When a neutral Si antisite on the Ni site (SiNi) (site 1 of 2) in orthorhombic dinickel silicide (in the nickel-rich limit, using a cell of 24 atoms) is calculated with PET-OMat-S (machine-learned potential), the energy of formation is 3.2 eV.

We ran HSE06@PBE on the (10-10) surface of wurtzite CdTe in P63mc (15.9 Å film) and found that its ionization potential is 5.7 eV. Experiment gives CdTe (phase not stated) an ionisation energy of 5.78 eV (p-type, quoted as hole affinity).

We ran GGA-PBE on a (100) slab of Cu2SrSb2 in No. 129 (6.9 Å slab) and found that its electron work function is 4.1 eV.

When an isolated sheet of InBi2SbS2Te4 in No. 6 (3 monolayers) is calculated with DFT-LDA (remark: doubtful), the CBM depth below vacuum is 4.6 eV.

When a Ru atom occupying a P lattice site (RuP) in TaLi2PO6 in No. 146 (substitution level 1/4) is calculated with HSE06@PBE (remark: doubtful), the calculated widest band gap in the vicinity of the Fermi level is 2.395 eV, the net spin magnetic moment per cell is 3 Bohr magnetons and the max. atomic spin moment ms is 1.893 Bohr magnetons.

When a vanadium atom occupying a Ti lattice site in SrTiO3 (strontium titanium oxide) in No. 6 (substitution level 1/6) is calculated with GGA-PBEsol, the length of lattice vector a is 3.875 Å, the unit cell dimension b is 3.879 Å, the c-axis lattice parameter is 3.881 Å, the mean distance between the dopant and its 6 nearest neighbours is 1.905 Å and the volumetric strain based on volume per atom is -1.129 %.

When Na2KAsO4 in No. 121 is calculated with DFT-LDA, the calculated energy gap is 3.6 eV.

We ran HSE06+D3(BJ) on a (10-10) slab of Pb2K2Si2O7 in No. 147 (14.9 Å slab) and found that its ionization potential is 5.5 eV.

When the (111) surface of Au3Zn in Pm-3m (4.6 Å film) is calculated with GGA-PBE (remark: doubtful: the k-mesh, or the interpolation on it, may be too coarse), the D(E) averaged from about 0.2 eV below to about 0.2 eV above EF is 0.458 states/eV per atom.

We ran r²SCAN on the (111) surface of PdSe2 in Pa-3 (7.3 Å film) and found that its electron work function is 5.6 eV. When PdSe2 (puckered pentagonal layered, Pbca) is measured, the work function is 4.88 eV (film, 20 layers, Kelvin probe force microscopy).

We ran GGA-PBEsol on Sc4AlN5 in I4/m and found that its G_Hill is 162.9 GPa, its Young's modulus (Voigt–Reuss–Hill average) is 392.4 GPa, its elastic constant C11 is 428.7 GPa, its elastic constant C12 is 122.7 GPa and its elastic constant C13 is 118.1 GPa.

We ran GGA-PBEsol on Zn3HgS4 in P-43m and found that its formation energy is -0.6 eV atom⁻¹.

When W2Se3Te in C2/m is calculated with rev-vdW-DF2, the calculated energy gap is 0.8 eV.

When a neutral Ga antisite on the In site (GaIn) (site 3 of 4) in Ga2In4P3As3 in No. 8 (supercell of 36 atoms) is calculated with GGA-PBEsol, the calculated energy gap between occupied and unoccupied states is 0.183 eV.

We ran revPBE on YGaAlN3 in Cm and found that its volume is 13 A^3/atom.

We ran DFT-LDA on an As atom occupying a Ge lattice site (AsGe) (next to 4 Pd and 5 Pt) in PtPdGe in No. 8 (substitution level 1/9) (remark: doubtful: it includes the strain energy of another functional's geometry) and found that its substitution energy E_sub is 0.7 eV.

We ran rVV10 on an isolated sheet of Ga2TeSe in No. 160 (1 ML) and found that its calculated energy gap is 1.1 eV. As measured, GaTe0.5Se0.5 (alloy, monoclinic, C2/m) has a band gap of 1.8 eV (nanostructure, photoluminescence).

We ran GGA-PBE on a (11-20) slab of SnNiAs2 in No. 160 (8.0 Å slab) and found that its surface formation energy is 0.3 J/m².

We ran revPBE+D3 on a S atom occupying a Cl lattice site (SCl) in matlockite-type BaFCl in No. 129 (substitution level 1/8) and found that its net spin magnetic moment per cell is 1 Bohr magnetons and its max. atomic spin moment ms is 0.785 Bohr magnetons.

When the neutral C interstitial (C(i)) in 2H-gold (supercell of 36 atoms) is calculated with GGA-PBEsol (remark: doubtful), the D(E) averaged from about 0.4 eV below to about 0.4 eV above EF is 0.248 states/eV per atom.

We ran GGA-PBEsol on AlSc2N3 in No. 15 and found that its hole conductivity effective mass (directional harmonic mean) is 0.403 m₀, its G_Hill is 161.1 GPa, its Young's modulus (Voigt–Reuss–Hill average) is 388.8 GPa, its Poisson's ratio (Hill) is 0.207 and its polycrystalline longitudinal sound velocity is 10.12 km s⁻¹.

We ran GGA-PBE on diamond cubic elemental silicon in No. 227 and found that its highest zone-center phonon frequency of the computed cell is 504.0 1/cm.

We ran rev-vdW-DF2 on an isolated sheet of GeCrTe3 in No. 148 (2 monolayers) and found that its CBM depth below vacuum is 4.9 eV.

When an isolated sheet of VWS4 in No. 12 (3 monolayers) is calculated with optB88-vdW, the D(E) averaged from about 0.2 eV below to about 0.2 eV above EF is 0.504 states/eV per atom.